Simulation summary

[PW91] SiO₂ (silicon(IV) oxide) (space group Fd3̄m), +2% equibiaxial strain in (110): volume per atom = 18.1 Å³ per atom [observed: unstrained SiO2 (Fd-3m): volume 15.04 Å³/atom (diffraction)]
[PBE+D3(BJ)] MoSSe (space group P-6m2), +0.75% biaxial strain in the (0001) plane: volume per atom = 18.6 Å³ per atom
[AM05] K2BaGeO4 (space group I-4): volume per atom = 20.4 Å³ per atom
[PBE] ordered AlAs₀.₆Sb₀.₄ (space group Imm2): volume per atom = 26.1 Å³ per atom
[LDA] ilmenite TiFeO₃ (space group R3̄), +2.4% equibiaxial strain in (0001): volume per atom = 10.0 Å³ per atom [observed: unstrained TiFeO3 (R-3): volume 10.53 Å³/atom (diffraction)]
[PBE+D3(BJ)] 1T-PtSe2 (space group P-3m1): volume per atom = 19.7 Å³ per atom [observed: volume 20.18 Å³/atom (diffraction)]
[PBE] In3AlAs4 (space group Pmm2): volume per atom = 27.8 Å³ per atom
[r²SCAN] MgCd3S2Se2 (space group P3m1): volume per atom = 26.4 Å³ per atom
[PBEsol] Cu3Au-type MnPd₃: volume per atom = 14.4 Å³ per atom [observed: MnPd3 (I4/mmm): volume 14.83 Å³/atom (diffraction)]
[LDA] ordered HfGa₀.₅Al₀.₅ (space group Cmmm): volume per atom = 17.5 Å³ per atom
[rigid-ion Morse (force field)] BaSrTi2O6 (space group Amm2) (remark: doubtful): volume per atom = 12.4 Å³ per atom
[PBE] AlAs (aluminium arsenide): volume per atom = 23.7 Å³ per atom [observed: volume 22.67 Å³/atom (diffraction)]
[r²SCAN+rVV10] ordered Ta₁.₆Nb₀.₄Si (space group C2/m): volume per atom = 17.4 Å³ per atom
[PBEsol+D3(BJ)] Al3AsSb2 (space group I-4m2): volume per atom = 26.6 Å³ per atom
[PBEsol] Hf₂TiN₃ (space group I4/mmm): volume per atom = 10.8 Å³ per atom
[PBE+U] CaCoB3O7 (space group Cmme): volume per atom = 8.7 Å³ per atom
[PBE] MgV₂O₆ (magnesium metavanadate) (space group C2/m), at p = 10 GPa: volume per atom = 11.6 Å³ per atom
[PET-OMat-S (machine-learned potential)] TaNbC (space group P3m1): volume per atom = 14.1 Å³ per atom
[SevenNet-l3i5 (machine-learned potential)] HfZrVN₃ (space group Imm2), +2% equibiaxial strain in (001): volume per atom = 11.3 Å³ per atom
[PBE] Ni₃Ru (space group R3̄m): volume per atom = 11.8 Å³ per atom
[PBEsol] TiCo₆Ge₆ (space group P6/mmm): volume per atom = 12.5 Å³ per atom
[MACE-MPA-0 (machine-learned potential)] KLaZr₂O₆ (space group Pmm2), at p = 2 GPa: volume per atom = 14.5 Å³ per atom
[PBE+D3] Be₃ZnS₃Se (space group R3m): volume per atom = 16.2 Å³ per atom
[PBE+D3(BJ)] ordered W₀.₂₅Mo₀.₇₅S₁.₅Se₀.₅ (space group Cm): volume per atom = 17.9 Å³ per atom
[PBEsol] Cs₂VPbCl₆ (space group Fm3̄m): volume per atom = 29.1 Å³ per atom
[PBE] NaNbO3 (space group Amm2): volume per atom = 12.8 Å³ per atom [observed: NaNbO3 (Pbcm): volume 11.92 Å³/atom (diffraction)]
[PBE] α-germanium(II) telluride (space group R3m): volume per atom = 28.1 Å³ per atom [observed: GeTe (Fm-3m): volume 27.16 Å³/atom (diffraction)]
[PBE] tetragonal BaTiO3 (space group P4mm), +1.6% biaxial strain in the (110) plane: volume per atom = 13.7 Å³ per atom [observed: unstrained BaTiO3 (P4mm): volume 12.81 Å³/atom (298 K, diffraction)]
[PBE+D3(BJ)] HfSSe (space group P3̄m1), P3̄m1-type order, 12% pairs of dissimilar atoms: volume per atom = 22.9 Å³ per atom
[PBE] CoPtNi₂ (space group R3̄m): volume per atom = 12.4 Å³ per atom
[PET-OMat-S (machine-learned potential)] InGaP2 (space group P3m1): volume per atom = 23.6 Å³ per atom
[GFN1-xTB (tight binding)] MnP-type nickel monosilicide, -1.5% equibiaxial strain in (001) (remark: doubtful: it relaxed to a cell whose proportions differ from the given one's by over 8%): volume per atom = 13.8 Å³ per atom [observed: unstrained NiSi (Pnma): volume 12.15 Å³/atom (diffraction)]